Calculated properties

* SrGa2B2O7 (space group #155): MS-PBEl computed bandgap energy 4.44 eV
* ScAu2Sn (space group #139): AM05 computed bandgap energy 0.00 eV
* Ni6SiAs (space group #123), in the Ni6SiSb lattice: vdW-DF-C09 computed bandgap energy 0.00 eV
* Ca2PF (space group #59), (001) biaxial strain, ε = +2%: r²SCANh computed bandgap energy 2.12 eV
* ZrSi2C3 (space group #44), (100) biaxial strain, ε = -2.4%: GGA-PBEsol (remark: doubtful: the gap is so narrow that the bands may be crossed or inverted) computed bandgap energy 0.11 eV
* double perovskite Sr2AlTaO6 (space group #225), +1.2% [001] uniaxial strain: ωB97X computed bandgap energy 10.36 eV
* NbMoSe3Te (space group P3m1): TM computed bandgap energy 0.00 eV
* YTe (space group #129): r²SCAN+SOC computed bandgap energy 0.00 eV; vs observed: YTe (Fm-3m): band gap 0 eV (a metal, no gap)
* LiFeZr2O6 (space group #146): Hartree-Fock computed bandgap energy 14.53 eV
* CsKAgSb (space group #40): HSE06 computed bandgap energy 1.71 eV
* AcZn2PAs3N (space group #8): r²SCAN computed bandgap energy 0.58 eV
* 2H-MoTe2, (0001) biaxial strain, ε = -3%: r²SCAN+rVV10 computed bandgap energy 0.80 eV; vs observed: unstrained MoTe2 (2H hexagonal, P63/mmc): band gap 0.83 eV
* TiPt2S2Se4 (space group #156): HSE06+D3(BJ) computed bandgap energy 0.00 eV
* TiMoZnAl (space group #47), in the TiMoAuAl lattice: HSE06 computed bandgap energy 0.00 eV
* KLu2FeSe6 (space group R-3): r²SCAN+rVV10 computed bandgap energy 0.00 eV
* ZrSiC2 (space group P3m1), -1.2% biaxial strain in the (0001) plane: GW (G0W0 from r²SCAN) computed bandgap energy 0.99 eV
* La4Rh4PbSi3 (space group #107): GGA-PBEsol computed bandgap energy 0.00 eV
* IrCuAl6 (space group #123): HSE06 computed bandgap energy 0.00 eV
* InGaO3 (space group #161): PBE0 computed bandgap energy 4.13 eV; vs observed: InGaO3 (β-Ga2O3 type, C2/m): band gap 3.3 eV (approximate)
* K2WO4 (space group I-42m): r²SCAN computed bandgap energy 5.08 eV
* CrPd3 (space group #221), in the CrRh3 lattice: GGA-PBEsol computed bandgap energy 0.00 eV
* scheelite-type NaBiW2O8 (space group #82): DD-r²SCANH+SOC computed bandgap energy 4.46 eV; vs observed: NaBiW2O8 (alloy, I41/a): band gap 3.6 eV (10 K, optical transmission)
* Y4Fe4B3C (space group #107): r²SCAN computed bandgap energy 0.00 eV
* ordered Al0.25Sc0.25In0.5N (space group #65): HSE06 computed bandgap energy 2.22 eV